Simulation summary

Formula  Symmetry  System  Method  Remark  Result  lab value
Sc3CuAl2  P4/mmm  -  HSE06  -  lowest optical phonon at the zone centre (negative if imaginary) 99.20 cm⁻¹  -
LaPdP  F-43m  -  SCAN+rVV10  -  volume 22.6 Å³ per atom  -
BaSrAsI  R3m  -1.6% biaxial strain in the (11-20) plane  GGA-PBEsol  without LO-TO splitting  highest zone-center phonon frequency 151 cm⁻¹  -
CuSi  Immm  at 2.5 GPa  r²SCAN+rVV10  -  volume 13.4 Å³ per atom  -
Mo2O2BrCl7  P1  -  r²SCAN+D3(BJ)  -  volume 23.8 Å³ per atom  -
PbS  P21/m  -  HLE16  -  mean electronic relative permittivity 6.377; long-wavelength refractive index (mean over directions) 2.525  PbS (Fm-3m): refractive index 4.3 (at 632 nm, 298 K); PbS (cubic, Fm-3m): electronic permittivity 17.2
BeMg4S4Te  R3m  -  r²SCAN  -  density 2.619 g/cm³; mean distance to the nearest neighbour 2.384 Å; lattice constant a 4.002 Å; lattice constant c 49.66 Å; mean distance from the Mg site to its 4 nearest neighbours 2.510 Å  -
ScGa2Zr3N6  C2/m  -  MACE-MPA-0 (machine-learned potential)  -  volume 11.5 Å³ per atom  -
3R-NbSe2  -  +1% biaxial strain in the (0001) plane, other dimensions held  rVV10  -  lowest optical phonon at the zone centre (negative if imaginary) 120.6 cm⁻¹  -
Mg2PdNi  P4/mmm  -  vdW-DF2  doubtful: it relaxed to a cell whose proportions differ from the given one's by over 8%  volume 16.0 Å³ per atom  -
V2RhC  R3m  -  PET-OMAD-S (machine-learned potential)  without LO-TO splitting  highest zone-center phonon frequency 747 cm⁻¹  -
layered hexagonal MgMoN2  -  +1% uniaxial strain along [0001]  r²SCAN  -  volume 9.7 Å³ per atom  unstrained MgMoN2 (P63/mmc): volume 9.68 Å³/atom (298 K, diffraction)
alpha-SnS  -  at 4.5 GPa  GGA-PBEsol  -  bulk modulus 66 GPa  SnS (Pnma) at ambient pressure: bulk modulus 38.68 GPa (polycrystal, 97% dense, ultrasonic speeds)
Rb3AlGa2Bi3H3  R3  -  HISS+SOC  -  volume 27.9 Å³ per atom  -
Zr4SnPN2  P-6m2  -  HSE06  without LO-TO splitting  highest zone-center phonon frequency 503 cm⁻¹  -
GeSi2  P-3m1  -1.5% biaxial strain in the (0001) plane  r²SCAN  -  strain normal to the (0001) plane 0.578 %  -
SrGa4O7  C2/c  +0.8% uniaxial strain along [001]  MACE-MPA-0+D3(BJ) (machine-learned potential)  -  lowest optical phonon at the zone centre (negative if imaginary) 68.51 cm⁻¹  -
MgZn4Se2Te3  R3m  -2% uniaxial strain along [1-100]  HSE06  without LO-TO splitting  highest zone-center phonon frequency 305 cm⁻¹  -
LuWO4  P2/c  -  r²SCAN  -  density of states within about 0.4 eV of the Fermi level 0.382 states/eV per atom  -
SiIn  Amm2  -  LDA  doubtful  density of states within about 0.2 eV of the Fermi level 0.410 states/eV per atom  -
AlSnTe3  P-31m  +1% biaxial strain in the (0001) plane  rVV10  without LO-TO splitting  highest zone-center phonon frequency 242 cm⁻¹  -
Rh3Sn  Fmmm  -  MACE-MPA-0 (machine-learned potential)  -  volume 15.4 Å³ per atom  -
ZrNi6Al  P4/mmm  -  HSE06  -  elastic constant C33 260.1 GPa; elastic constant C44 121.5 GPa; Poisson's ratio (Hill average) 0.313; longitudinal speed of sound in a polycrystal 6.014 km/s; transverse speed of sound in a polycrystal 3.138 km/s; elastic Debye temperature 458.9 K  -
SrIn2P2  R-3m  -  r²SCAN  -  formation energy -0.78 eV per atom  -